According to PBEsol+D3, trigonal InS (P3̄m1, trigonal) has a Voigt–Reuss–Hill shear modulus of 19.78 GPa, a modulus of elasticity (Hill average) of 49.86 GPa, a C11 of 88.76 GPa, a C12 of 27.74 GPa and a C13 of 19.24 GPa. According to PET-OMat-S (machine-learned potential), tetragonal Mo₂Cu₃ (P4/nmm, tetragonal) has a Voigt–Reuss–Hill shear modulus of 22.47 GPa, a modulus of elasticity (Hill average) of 64.65 GPa, a C11 of 290.1 GPa, a C12 of 122.2 GPa, a C13 of 144.7 GPa and a C33 of 200.3 GPa. At the PET-MAD-S 1.6 (machine-learned potential) level, tetragonal RaAgSF (P4/nmm, tetragonal) shows a Voigt–Reuss–Hill shear modulus of 18.22 GPa, a modulus of elasticity (Hill average) of 48.70 GPa, a C11 of 86.94 GPa, a C12 of 27.71 GPa, a C13 of 39.73 GPa and a C33 of 61.48 GPa. At the r2SCAN+rVV10 level, trigonal TiSnS₂Se₂ (P3̄m1, trigonal) shows a Voigt–Reuss–Hill shear modulus of 21.70 GPa, a modulus of elasticity (Hill average) of 54.27 GPa, a C11 of 128.4 GPa, a C12 of 31.17 GPa and a C13 of 11.16 GPa. At the optPBE-vdW level, SC16 GaAs shows a Voigt–Reuss–Hill shear modulus of 39.35 GPa, a modulus of elasticity (Hill average) of 95.33 GPa, a C11 of 105.8 GPa, a C12 of 29.67 GPa, a C44 of 40.21 GPa and a ν_VRH of 0.211. Experimentally, GaAs (F-43m) has a shear modulus of 46.6 GPa, a Young's modulus of 116 GPa and a Poisson's ratio of 0.24. According to PET-MAD-S 1.6 (machine-learned potential), Zr4PbCdC2 (P-6m2) has a Voigt–Reuss–Hill shear modulus of 53.57 GPa, a modulus of elasticity (Hill average) of 136.2 GPa, a C11 of 202.3 GPa, a C12 of 51.42 GPa, a C13 of 54.30 GPa and a C33 of 171.1 GPa. At the GFN1-xTB (tight binding) level, trigonal Pb₄ZnSe₄Te (P3m1, trigonal) shows a Voigt–Reuss–Hill shear modulus of 27.48 GPa, a modulus of elasticity (Hill average) of 73.18 GPa, a ν_VRH of 0.332, an isotropic aggregate VP of 3.644 km/s, a transverse wave speed cT in a polycrystalline solid of 1.829 km/s and a Debye temperature ΘD from the average sound velocity of 203.5 K. At the PET-OMat-S (machine-learned potential) level, WSi7C8 (P3m1) shows a Voigt–Reuss–Hill shear modulus of 141.9 GPa, a modulus of elasticity (Hill average) of 348.0 GPa, a C11 of 428.3 GPa, a C12 of 118.5 GPa, a C13 of 79.25 GPa and a C33 of 496.7 GPa. According to PBEsol, tetragonal Cs₅CoSeO₂ (P4/mmm, tetragonal) has a Voigt–Reuss–Hill shear modulus of 7.84 GPa, a modulus of elasticity (Hill average) of 20.94 GPa, a C11 of 36.93 GPa, a C12 of 8.81 GPa, a C13 of 14.45 GPa and a C33 of 44.03 GPa. At the SevenNet-0 (machine-learned potential) level, orthorhombic AlB₃N₃P (Amm2, orthorhombic) shows a Voigt–Reuss–Hill shear modulus of 45.09 GPa, a modulus of elasticity (Hill average) of 120.9 GPa, a ν_VRH of 0.341, an isotropic aggregate VP of 7.758 km/s, a transverse wave speed cT in a polycrystalline solid of 3.813 km/s and a Debye temperature ΘD from the average sound velocity of 616.0 K. According to rigid-ion Morse (force field), orthorhombic Ba₂SrSn₃O₉ (Cmmm, orthorhombic) has a Voigt–Reuss–Hill shear modulus of 91.73 GPa, a modulus of elasticity (Hill average) of 229.7 GPa, a ν_VRH of 0.252, an isotropic aggregate VP of 6.333 km/s, a transverse wave speed cT in a polycrystalline solid of 3.648 km/s and a Debye temperature ΘD from the average sound velocity of 502.2 K. According to PET-OMat-S (machine-learned potential), MgAu2Ga (Fm-3m) has a Voigt–Reuss–Hill shear modulus of 9.38 GPa, a modulus of elasticity (Hill average) of 27.08 GPa, a C11 of 83.46 GPa, a C12 of 79.05 GPa, a C44 of 21.80 GPa and a ν_VRH of 0.444. At the r²SCAN level, rhombohedral ordered In₀.₂₅Al₀.₇₅N (R3m, rhombohedral) shows a Voigt–Reuss–Hill shear modulus of 100.6 GPa, a modulus of elasticity (Hill average) of 256.1 GPa, a C11 of 347.7 GPa, a C12 of 111.2 GPa and a C13 of 86.89 GPa. According to PET-MAD-S 1.6 (machine-learned potential), trigonal Fr₃RbK₂Bi₂ (P3m1, trigonal) has a Voigt–Reuss–Hill shear modulus of 5.26 GPa, a modulus of elasticity (Hill average) of 13.46 GPa, a C11 of 16.54 GPa, a C12 of 7.66 GPa, a C13 of 6.07 GPa and a C33 of 18.98 GPa. According to PBEsol, tetragonal Rb₅RhTeO₂ (P4/mmm, tetragonal) has a Voigt–Reuss–Hill shear modulus of 10.30 GPa, a modulus of elasticity (Hill average) of 26.63 GPa, a C11 of 38.38 GPa, a C12 of 7.96 GPa, a C13 of 12.85 GPa and a C33 of 51.53 GPa. At the PBEsol level, orthorhombic BaZn₂O₃ (Immm, orthorhombic) (in the SrZn₂O₃ lattice) shows a Voigt–Reuss–Hill shear modulus of 67.66 GPa, a modulus of elasticity (Hill average) of 178.3 GPa, a ν_VRH of 0.318, an isotropic aggregate VP of 5.963 km/s and a transverse wave speed cT in a polycrystalline solid of 3.081 km/s. At the PET-OMat-S (machine-learned potential) level, rhombohedral HfZrTa₂N₄ (R3m, rhombohedral) shows a Voigt–Reuss–Hill shear modulus of 105.0 GPa, a modulus of elasticity (Hill average) of 279.2 GPa, a C11 of 405.7 GPa, a C12 of 191.6 GPa, a C13 of 227.7 GPa and a C33 of 351.1 GPa. According to PBEsol, tetragonal NaCaIrH₆ (P4/nmm, tetragonal) has a Voigt–Reuss–Hill shear modulus of 27.17 GPa, a modulus of elasticity (Hill average) of 66.12 GPa, an ω_max(Γ) of the simulation cell of 2053 cm-1, an E − E(F4̄3m ordering) of 5.247 meV atom⁻¹, a ν_VRH of 0.217 and an isotropic aggregate VP of 4.017 km/s. At the AM05 level, NaH (Fm-3m) shows a Voigt–Reuss–Hill shear modulus of 19.15 GPa, a modulus of elasticity (Hill average) of 44.45 GPa, a C11 of 41.96 GPa, a C12 of 11.77 GPa and a C44 of 22.45 GPa. According to MACE-MPA-0 (machine-learned potential), tetragonal La₂CoGa₁₀ (I4/mmm, tetragonal) has a Voigt–Reuss–Hill shear modulus of 18.43 GPa, a modulus of elasticity (Hill average) of 50.78 GPa, a C11 of 112.8 GPa, a C12 of 39.92 GPa, a C13 of 48.54 GPa and a C33 of 123.3 GPa. According to EAM (force field), MoPd5 (P-62m) has a Voigt–Reuss–Hill shear modulus of 37.79 GPa, a modulus of elasticity (Hill average) of 105.3 GPa, a C11 of 218.7 GPa, a C12 of 148.5 GPa, a C13 of 115.6 GPa and a C33 of 279.1 GPa. At the PET-MAD-S 1.6 (machine-learned potential) level, rhombohedral Cd₅Hg₃Se₆Te₂ (R3m, rhombohedral) shows a Voigt–Reuss–Hill shear modulus of 14.17 GPa, a modulus of elasticity (Hill average) of 38.42 GPa, a C11 of 68.28 GPa, a C12 of 34.73 GPa, a C13 of 29.81 GPa and a C33 of 72.89 GPa. According to PET-OMat-S (machine-learned potential), orthorhombic Cu₂NiSn₃ (Cmmm, orthorhombic) has a Voigt–Reuss–Hill shear modulus of 29.31 GPa, a modulus of elasticity (Hill average) of 79.36 GPa, a ν_VRH of 0.354, an isotropic aggregate VP of 4.030 km/s, a transverse wave speed cT in a polycrystalline solid of 1.917 km/s and a Debye temperature ΘD from the average sound velocity of 241.4 K. At the PBEsol level, B20 CoSi (P2₁3, cubic) shows a Voigt–Reuss–Hill shear modulus of 127.8 GPa, a modulus of elasticity (Hill average) of 325.9 GPa, a C11 of 405.5 GPa, a C12 of 159.0 GPa, a C44 of 131.0 GPa and a ν_VRH of 0.275. In the lab, CoSi (P213) shows a C11 of 354.3 GPa (single crystal, 6.5 K, sound velocities), a C12 of 133.2 GPa (single crystal, 6.5 K, sound velocities) and a C44 of 118.5 GPa (single crystal, 6.5 K, sound velocities).